Task: estimate the HSE result for CdHg2Zn2Se5 (R3m, no. 160) (lattice fixed to that of CdHg2Zn2S5).
Answer: calculated direct band gap 0.958 eV

Q: What does MACE-MPA-0 (machine-learned potential) give for CsK2TlCl4 (P2/m, no. 10) ((001)-plane biaxial strain: +2.4%)?
A: The ΔE vs. the undeformed cell is 3.423 meV/atom and the mean biaxial stress (tension positive) is 0.625 GPa.

Measurements on unstrained GaTaO4 (P2/c) find a band gap of 4.61 eV (powder, diffuse reflectance).
Task: estimate the DD-r2SCANH result for GaTaO4 (Cmmm, no. 65) (uniaxial ε_[100] = +3%, ε⊥ = 0).
Answer: calculated energy gap 3.99 eV

Task: estimate the SevenNet-0+D3(BJ) (machine-learned potential) result for ScGaZnO4 (R3m, no. 160) ((0001)-plane biaxial strain: -0.75%).
Answer: cell volume per atom 11.4 Å³ per atom

Task: estimate the HSE result for VNO (I4_1md, no. 109) (lattice fixed to that of NbNO).
Answer: calculated direct band gap 1.728 eV

Task: estimate the GGA-PBEsol result for Na3TeF (Pm-3m, no. 221) (+3.6% [111] uniaxial strain).
Answer: min. optical phonon freq. at Γ (imag. as negative) 89.73 cm⁻¹, relative permittivity εr (electronic contribution, averaged over directions) 4.168, mean long-wavelength refractive index 2.042 and signed birefringence (nε − nω) 0.030

Q: What does WC give for Li2HgPbO4 (I-42m, no. 121) (remark: doubtful: it includes the strain energy of another functional's geometry)?
A: The formation energy per atom is -1.14 eV atom⁻¹.

Q: What does PBEsol+DMFT give for KNiF2Cl2 (P4/mmm, no. 123)?
A: The maximum dynamically screened moment of a d shell in the paramagnetic state is 1.019 μB, the largest unscreened (instantaneous) d-shell local moment is 1.434 μB and the QP mass enhancement is 2.704.

Q: What does HSE give for Cu2SiSe3 (Imm2, no. 44) (pressurized to 0.5 GPa)?
A: The cell volume per atom is 20.9 Å³ per atom.

Task: estimate the r²SCAN result for CaZrN2 (R-3m, no. 166) (pressurized to 8 GPa).
Answer: min. optical phonon freq. at Γ (imag. as negative) 159.4 cm⁻¹

Task: estimate the r²SCAN result for Au5Ag (P-62m).
Answer: min. optical phonon freq. at Γ (imag. as negative) 41.50 cm⁻¹

Task: estimate the rVV10 result for CrIrSe (Cmcm, no. 63).
Answer: formation energy per atom -0.25 eV atom⁻¹